KN3 (R-3m)
functional: DFT-r2SCAN
calculated band gap: 4.71 eV

marcasite-type FeSe2 (Pnnm)
functional: PBE0
calculated band gap: 2.21 eV
experiment: band gap = 0.9 eV

BeZnS₂ (P4̄m2, no. 115)
functional: DFT-HSE06
calculated band gap: 4.08 eV

RhIn₃ (Pm3̄m, no. 221)
functional: DFT-PBEsol
heat of formation: 0.04 eV per atom

WRuGe₂ (Fm3̄m, no. 225)
functional: PET-MAD-S 1.6 (machine-learned potential)
heat of formation: 0.20 eV per atom

Hf₃TiN₄ (Pm3̄m, no. 221)
functional: PET-OMat-S (machine-learned potential)
mean atomic volume: 11.2 Å³/atom

BInN₂ (I4̄2d, no. 122)
functional: DFT (LDA)
mean atomic volume: 9.3 Å³/atom

zincblende gallium arsenide (F4̄3m, no. 216), +1.2% [110] uniaxial strain
functional: HSE06@PBE
calculated smallest valence-to-conduction band gap at the same k-point: 1.144 eV
experiment: unstrained GaAs (sphalerite, F-43m): band gap = 1.43 eV (at Γ)

AgGaTe2 (I-42d)
functional: LAK
CBM effective mass: 0.09 m0

CaZn₂P₂ (P3̄m1, no. 164), -1% [0001] uniaxial strain
functional: BLYP
CBM effective mass: 0.21 m0

TiOS (P213)
functional: DFT-PBEsol
K0: 154 GPa

wurtzite aluminum nitride, -1.5% [11̄00] uniaxial strain
functional: DFT-PBEsol
CBM effective mass: 0.30 m0

cesium iodide (CsI) (Fm3̄m, no. 225)
functional: PET-OMAD-S (machine-learned potential)
remark: without LO-TO splitting
highest phonon wavenumber at q = 0 (without LO–TO splitting): 58 1/cm
experiment: CsI (Pm-3m): highest zone-centre phonon = 63.7 cm⁻¹ (give or take 1.7)

Rb2PdC2 (P-3m1)
functional: PET-OMAD-S (machine-learned potential)
arithmetic mean of the Voigt and Reuss shear moduli: 14.23 GPa
E_Hill: 37.50 GPa
Poisson's ratio (Voigt–Reuss–Hill average): 0.317

Ge₃Si (P4̄m2, no. 115), +4.5% [001] uniaxial strain
functional: DFT-PBEsol
Debye temperature derived from elastic moduli: 391.4 K

MgZnTe₂ (P4̄m2, no. 115), (001) plane strained biaxially by -0.5%
functional: PET-OMAD-S (machine-learned potential)
orientation-averaged phonon thermal conductivity at 300 K: 10.62 W m⁻¹ K⁻¹
300 K lattice thermal conductivity (LTC) transverse to the c axis: 11.41 W m⁻¹ K⁻¹
lattice contribution to the c-axis thermal conductivity at 300 K: 9.015 W m⁻¹ K⁻¹
κl,avg (300 K, no isotope scattering): 10.98 W m⁻¹ K⁻¹

CaZn3O4 (P-43m)
functional: SevenNet-l3i5 (machine-learned potential)
K0: 109 GPa

IrRhCu₂ (P3m1, no. 156)
functional: DFT (LDA)
mean atomic volume: 12.6 Å³/atom

vacancy-ordered double perovskite rubidium hexachloroplatinate
functional: PET-MAD-S 1.6 (machine-learned potential)
mean atomic volume: 27.8 Å³/atom
experiment: volume = 26.82 Å³/atom (diffraction)

HfMoC (P3m1, no. 156)
functional: PET-OMat-S (machine-learned potential)
stiffness matrix element C44: 66.76 GPa
Poisson's ratio (Voigt–Reuss–Hill average): 0.317
vL (polycrystal): 5.249 km/s
shear sound speed (polycrystalline): 2.719 km/s
Debye temperature derived from elastic moduli: 374.4 K

Ga2AlSb3 (I-4m2)
functional: PET-OMat-S (machine-learned potential)
lowest zone-centre optic mode frequency (negative when imaginary): 56.99 1/cm
orientation-averaged phonon thermal conductivity at 300 K: 27.22 W m⁻¹ K⁻¹
300 K lattice thermal conductivity (LTC) transverse to the c axis: 29.83 W m⁻¹ K⁻¹
κl,avg (300 K, no isotope scattering): 27.65 W m⁻¹ K⁻¹

CuAl (Pmmn, no. 59)
functional: DFT-r2SCAN
remark: doubtful
direction-averaged resistivity scaling figure of merit (ρ0λ): 11.71 10⁻¹⁶ Ω m²

Heusler TiCu2In (Fm-3m)
functional: DFT-PBEsol
average DOS within approximately ±0.2 eV of the Fermi level: 0.476 states/eV per atom
average vF: 4.490 10⁵ m/s
arithmetic mean of the Voigt and Reuss shear moduli: 52.90 GPa
E_Hill: 140.9 GPa
stiffness matrix element C11: 169.2 GPa
stiffness matrix element C12: 124.4 GPa

CaMg₇Ge₄ (P4̄3m, no. 215)
functional: DFT-PBEsol
heat of formation: -0.32 eV per atom

3C-silver, +3% [110]/[001] shear strain
functional: DFT-PBEsol
electron-phonon coupling parameter: 0.122
electron mean free path at 300 K: 52.49 nm
experiment: unstrained Ag (Fm-3m): electron–phonon coupling constant = 0.13 (recommended thermodynamic lambda)

fcc palladium, (001) plane strained biaxially by +0.75%
functional: DFT-r2SCAN
electron-phonon resistivity at 300 K: 9.8 micro-ohm cm
experiment: unstrained Pd (fcc, Fm-3m): resistivity = 10.8 μΩ cm (273 K)

zinc-blende CdSe (F-43m), +1.6% biaxial strain in the (111) plane
functional: rSCAN
calculated band gap: 0.90 eV
experiment: unstrained CdSe (zincblende, F-43m): band gap = 1.7 eV (300 K)

K2NiF4-type barium orthostannate, +1.6% [001] uniaxial strain
functional: GLLB-SC
calculated band gap: 5.16 eV

WTiN (Pmn21)
functional: PET-OMat-S (machine-learned potential)
lowest zone-centre optic mode frequency (negative when imaginary): 122.7 1/cm

wurtzite ZnO (P63mc), +2% uniaxial strain along [0001]
functional: LDA+U
calculated band gap: 1.15 eV
experiment: unstrained ZnO (wurtzite, P63mc): band gap = 3.2 eV

RuIr (P6̄m2, no. 187)
functional: DFT-PBEsol
stiffness matrix element C13: 218.7 GPa
stiffness matrix element C33: 702.1 GPa
stiffness matrix element C44: 127.8 GPa
Poisson's ratio (Voigt–Reuss–Hill average): 0.291
vL (polycrystal): 5.873 km/s
shear sound speed (polycrystalline): 3.186 km/s

hcp tin
functional: revPBE
calculated band gap: 0.00 eV
experiment: Sn (α, Fd-3m): band gap = 0.0 eV (300 K)